DFT results

Within HSE06+D3, cinnabar-type HgO (+1% uniaxial strain along [11-20]) is found to have a calculated E$_{g}$^dir of 2.827 eV, an E$_{strain}$ of 0.102 meV per atom and a uniaxial stress σ (positive in tension) of 0.335 GPa.
C$_{10}$H$_{10}$Br$_{2}$N$_{2}$ (space group P$\bar{1}$) (at 1 GPa) was studied in HSE06+D3(BJ), where its calculated E$_{g}$^dir equals 2.229 eV.
BaPtTeO6 (space group P312) was studied in DD-RSH-CAM, where its calculated E$_{g}$^dir equals 5.423 eV.
Sc6AsN5 (space group P31m) (+1% biaxial strain in the (0001) plane, other dimensions held) was studied in HSE06 hybrid DFT, where its calculated E$_{g}$^dir equals 2.748 eV, its E$_{strain}$ equals 2.981 meV per atom and its mean in-plane stress σ$_{∥}$ (positive = tensile) equals 2.949 GPa.
Y3ScO6 (space group R-3) (at 16 GPa) was studied in GLLB-SC, where its calculated E$_{g}$^dir equals 8.521 eV.
Within r2SCAN50, Cu$_{2}$CdSiSe$_{2}$Te$_{2}$ (space group Fmm2) (-1.5% biaxial strain in the (100) plane) is found to have a calculated E$_{g}$^dir of 3.529 eV.
PbTi$_{2}$SnO$_{6}$ (space group Amm2) (-1.5% uniaxial strain along [100], other dimensions held) was studied in GGA-PBEsol, where its calculated E$_{g}$^dir equals 1.143 eV.
CuNbO$_{3}$ (space group P2$_{1}$/c) (-2% biaxial strain in the (001) plane) was studied in HSE06 hybrid DFT, where its calculated E$_{g}$^dir equals 1.986 eV and its median optical excitation energy equals 6.355 eV. In experiments on unstrained CuNbO3 (C2/m), the smallest direct gap is 2.09 eV (powder, diffuse reflectance).
Within HISS, CO2 (space group P42/mnm) is found to have a calculated E$_{g}$^dir of 9.753 eV.
C$_{14}$H$_{8}$N$_{2}$ (space group P2$_{1}$) (at 1.5 GPa) was studied in DD-r2SCANH (remark: doubtful: this method may have relaxed the cell to another structure than the given one), where its calculated E$_{g}$^dir equals 4.335 eV.
Ti$_{3}$Si$_{4}$C$_{7}$ (space group R3m) was studied in GGA-PBEsol, where its calculated E$_{g}$^dir equals 1.164 eV.
Na3TaF8 (space group C2/c) (-2% biaxial strain in the (100) plane) was studied in GW (G0W0@PBE), where its calculated E$_{g}$^dir equals 9.115 eV.